DFT results

Q: What does PBE give for Hf4OsCu3 [P4/mmm]?
A: The ΔEf is -0.26 eV/atom.

Task: estimate the r2SCAN result for GdNi3Be2 [P6/mmm].
Answer: highest magnetic moment on any atom 7.08 Bohr magnetons, saturation magnetic polarisation Js 1.13 T, abs((N_↑ − N_↓)/(N_↑ + N_↓)) at EF 7 % and energy of the lowest non-ferromagnetic order relative to the ferromagnetic state 11 meV per magnetic atom

Task: estimate the HSEsol result for ordered K1.5Na0.5S [Ibam].
Answer: average volume per atom 32.7 A^3/atom

Task: estimate the r2SCAN+U result for AgVF7 [P21].
Answer: ΔEf -2.27 eV/atom

Task: estimate the r2SCAN result for K2LiFe3Se4 [P2].
Answer: total magnetic moment per atom 0.00 μ_B/atom

Q: What does PBE give for MgCo6Si6 [P6/mmm]?
A: The ΔEf is -0.46 eV/atom.

Task: estimate the r2SCAN result for LiAc2TaO6 [P21/m].
Answer: average volume per atom 14.1 A^3/atom

Q: What does HSE06 give for Ti(SeO3)2 [P21]?
A: The calculated smallest valence-to-conduction band separation at the same k-point is 4.24 eV.

Task: estimate the r2SCAN result for CoCuAl6 [Pmc2_1].
Answer: shear modulus of elasticity 69 GPa and Young modulus 172 GPa

Q: What does r2SCAN give for RbKCN2 [P-3m1]?
A: The calculated energy gap is 2.71 eV.

Task: estimate the DD-r2SCANH with spin-orbit coupling result for K2NiSe2 [Immm].
Answer: lowest direct band-to-band transition energy minus band gap in DD-r2SCANH 0.57 eV

Task: estimate the PBE result for B2 HfCo.
Answer: mass density 12.39 g/cc, E_hull (compound itself excluded from the hull) -54 meV/atom, cohesive energy Ec 6.10 eV/atom and density of states at the Fermi energy 0.62 per eV per atom

Task: estimate the r2SCAN+U+rVV10 result for Cs2CoCl6 [I4/mmm].
Answer: mass density 3.52 g/cc

Task: estimate the r2SCAN result for RuTa3S6 [P6_322].
Answer: total magnetic moment per atom 0.00 μ_B/atom

Task: estimate the r2SCAN result for Gd2UO4N [R3m].
Answer: ΔEf -3.25 eV/atom

Task: estimate the r2SCAN result for Ra2LaBiO6 [R3].
Answer: ΔEf -2.40 eV/atom

Task: estimate the a Pourbaix diagram (r2SCAN+rVV10, with tabulated energies of ions and oxides) result for ilmenite-type MnSnO3.
Answer: maximum percentage of non-O, non-H atoms lost to dissolution or gas evolution at pH 0 from 1.23 to 1.8 V 50 %, volume of oxygen-bearing solid products relative to the original volume at the maximum Pourbaix decomposition energy (pH 0, 1.23 to 1.8 V) 0.6 and highest energy above the Pourbaix hull at pH 0 for potentials from 1.23 to 1.8 V 0.58 eV/atom

Task: estimate the r2SCAN+rVV10 result for ClO2F3 [Imm2].
Answer: mass density 2.23 g/cc, E_hull (compound itself excluded from the hull) 244 meV/atom and cohesive energy Ec 1.88 eV/atom

Q: What does r2SCAN give for SrZrN2 [R-3m]?
A: The exothermicity of the O2 uptake reaction is 8.16 eV per molecule and the gravimetric O2 uptake in the first step is 5.8 %.

Task: estimate the r2SCAN+rVV10 result for PtSbI [F-43m].
Answer: ΔEf -0.34 eV/atom

Q: What does PBE give for VCr6Al [P4/mmm]?
A: The average volume per atom is 12.4 A^3/atom.

Task: estimate the r2SCAN+U result for Mn2V4O13 [C2/m] (remark: the magnetic order is undecided).
Answer: highest magnetic moment on any atom 3.26 Bohr magnetons, saturation magnetic polarisation Js 0.40 T and energy of the lowest non-ferromagnetic order relative to the ferromagnetic state 0.0 meV per magnetic atom

Q: What does r2SCAN give for Eu2HgO4 [C2/m]?
A: The shear modulus of elasticity is 23 GPa and the Young modulus is 59 GPa.

Task: estimate the r2SCAN result for MgRhSi [Pnma].
Answer: ΔEf -0.74 eV/atom